| Formula | Space group | Case | Method | Remark | Result | measured |
|---|---|---|---|---|---|---|
| rhombohedral Ni<sub>6</sub>Ga<sub>8</sub>Al(0001) | R-3, rhombohedral | t<sub>film</sub> = 9.7 Å | DFT (r2SCAN) | doubtful | mean density of states in a window of roughly ±0.2 eV centred on E<sub>F</sub> 0.351 states/eV per atom | - |
| trigonal Ti<sub>6</sub>Ta<sub>2</sub>Mo | P-3, trigonal | - | PET-OMat-S (machine-learned potential) | - | modulus of rigidity (Hill average) 36.37 GPa; E<sub>VRH</sub> 99.73 GPa; C<sub>11</sub> 183.2 GPa; C<sub>12</sub> 113.3 GPa; C<sub>13</sub> 89.78 GPa; C<sub>33</sub> 208.7 GPa | - |
| hexagonal Mg<sub>5</sub>ZnGa<sub>2</sub> | P6<sub>3</sub>/mmc, hexagonal | Ca substitutional on Mg (4-fold site), 1 of 30 replaced | hybrid DFT (HSE06) | - | ΔE<sub>sub</sub> -0.25 eV | - |
| cubic PdTl<sub>2</sub>Cl<sub>6</sub>(110) | Fm-3m, cubic | t<sub>film</sub> = 13.7 Å | DFT (r2SCAN) | - | surface formation energy 0.13 J/m^2 | - |
| B2 CoGa | Pm-3m | Ni substituting for Ga, 1 in 16 | DFT-PBEsol | - | mean density of states in a window of roughly ±0.4 eV centred on E<sub>F</sub> 0.661 states/eV per atom | - |
| orthorhombic Al<sub>5</sub>P<sub>2</sub>Sb<sub>3</sub>(100) | Imm2, orthorhombic | t<sub>film</sub> = 4.2 Å | DFT (LDA) | - | VBM depth below vacuum 5.49 eV | - |
| tetragonal SrY<sub>3</sub>In<sub>4</sub> | P4/mmm, tetragonal | neutral antisite Y on the Sr sublattice, 32-atom supercell, referenced to the pure elements | DFT (r2SCAN) | - | defect formation enthalpy ΔH<sub>f</sub> -0.34 eV | - |
| tetragonal Fe<sub>6</sub>Co(110) | I4/mmm, tetragonal | t<sub>film</sub> = 4.0 Å | MACE-MPA-0 (machine-learned potential) | - | surface formation energy 2.28 J/m^2 | - |
| CsRb4Br5 | Immm | (100) surface, 9.8 Å film | DFT (LDA) | - | EA 2.04 eV | - |
| orthorhombic NiCu(100) | Pnma, orthorhombic | t<sub>film</sub> = 7.0 Å | DFT (r2SCAN) | doubtful | vacuum work function 4.66 eV | - |
| Al₂SSeTe | Cc, #9 | - | WC | - | polycrystalline transverse sound velocity 2.233 km/s; Debye temperature from elastic wave velocities 247.1 K | - |
| tetragonal Ag<sub>2</sub>SbAlTe<sub>4</sub> | I-4, tetragonal | Pb substitutional on Ag (site 2 of 2), 1 of 10 replaced | SCAN+rVV10 | doubtful: it includes the strain energy of another functional's geometry | ΔE<sub>sub</sub> 0.82 eV | - |
| tetragonal Zr<sub>4</sub>IrPt | P4/mcc, tetragonal | - | SG4 | doubtful: it includes the strain energy of another functional's geometry | heat of formation -0.71 eV/atom | - |
| monoclinic Sc<sub>4</sub>In<sub>4</sub>Te<sub>3</sub>Se<sub>5</sub> | Cm, monoclinic | - | MS1 | doubtful: it includes the strain energy of another functional's geometry | heat of formation -1.08 eV/atom | - |
| hexagonal GaAl<sub>2</sub>C | P6<sub>3</sub>/mmc, hexagonal | Cd substitutional on Al, 1 of 36 replaced | DFT-PBEsol | - | mean density of states in a window of roughly ±0.4 eV centred on E<sub>F</sub> 0.275 states/eV per atom | - |
| cubic Ra<sub>2</sub>ScSbO<sub>6</sub> | Fm-3m, cubic | Ti substitutional on Sc, 1 of 4 replaced | r²SCAN+rVV10 | - | calculated widest DOS gap near the Fermi level E<sub>F</sub> 3.092 eV; calculated electronic gap between occupied and empty levels 0.000 eV | - |
| tetragonal CdZn<sub>2</sub>O<sub>3</sub>(100) | I-4m2, tetragonal | t<sub>film</sub> = 6.6 Å | HISS | - | VBM depth below vacuum 6.93 eV | - |
| rhombohedral Pt<sub>2</sub>PdGe<sub>4</sub> | R-3m, rhombohedral | - | DFT (r2SCAN) | - | volume per atom 17.6 A^3/atom | - |
| sillimanite (Al<sub>2</sub>SiO<sub>5</sub>) | - | - | r²SCANh | - | calculated widest DOS gap near the Fermi level E<sub>F</sub> 6.888 eV; calculated electronic gap between occupied and empty levels 6.888 eV | band gap 9.1 eV (single crystal, XPS valence edge plus core-level electron energy loss onset) |
| YRu4P2 | P42/mnm | (001) surface, 3.7 Å film | DFT-PBEsol | - | mean density of states in a window of roughly ±0.2 eV centred on E<sub>F</sub> 1.087 states/eV per atom | - |
| monoclinic NbRh | P2/m, monoclinic | - | DFT (r2SCAN) | - | volume per atom 15.7 A^3/atom | NbRh (P4/mmm): volume 15.38 Å³/atom (diffraction) |
| PdZrSb<sub>2</sub> | - | slab model of the (100) surface, thickness t ≈ 8 Å (ordered-cell indices), Sn substitution at the outermost Sb sites | DFT (LDA) | - | vacuum work function 4.24 eV | - |
| cubic CsVCl<sub>6</sub> | F-43m, cubic | - | hybrid DFT (HSE06) | - | effective mass of electrons 3.25 m_e | - |
| LuIrAl | P-62m | - | r²SCAN+SOC | - | mean density of states in a window of roughly ±0.2 eV centred on E<sub>F</sub> 0.576 states/eV per atom | - |
| monoclinic Au<sub>5</sub>In<sub>2</sub>(001) | C2/c, monoclinic | t<sub>film</sub> = 15.0 Å | DFT-PBEsol | - | mean density of states in a window of roughly ±0.2 eV centred on E<sub>F</sub> 0.338 states/eV per atom | - |
| cubic NbFeIrAl | F-43m, cubic | - | PET-OMat-S (machine-learned potential) | - | lowest optical phonon frequency at Γ (imaginary shown as negative) 171.2 cm-1 | - |
| tetragonal Mg<sub>7</sub>Sn | I4/mmm, tetragonal | Bi substitutional on Sn, 1 of 9 replaced | TPSS | - | mean density of states in a window of roughly ±0.4 eV centred on E<sub>F</sub> 0.395 states/eV per atom | - |
| WCrFeAl | F-43m | - | PET-OMat-S (machine-learned potential) | - | bulk modulus 211 GPa | - |
| monoclinic Cd<sub>2</sub>MgS<sub>3</sub> | Cc, monoclinic | - | GW (G0W0 from r²SCAN) | - | calculated band-gap energy 3.12 eV | - |
| SSeTe₆Zn₈ | Pmm2 | point defect V(Te)⁰ (site 1 of 3), 32-atom supercell, referenced to the pure elements | vdW-DF3-opt1 | doubtful: it includes the strain energy of another functional's geometry | defect formation enthalpy ΔH<sub>f</sub> 2.97 eV | - |
| A15 Nb<sub>3</sub>Ir | - | Si substitutional on Ir, 1 of 8 replaced | DFT-PBEsol | - | mean density of states in a window of roughly ±0.4 eV centred on E<sub>F</sub> 0.755 states/eV per atom | - |
| rhombohedral BaMoF<sub>6</sub> | R-3, rhombohedral | - | DFT-PBEsol | - | volume per atom 23.0 A^3/atom | - |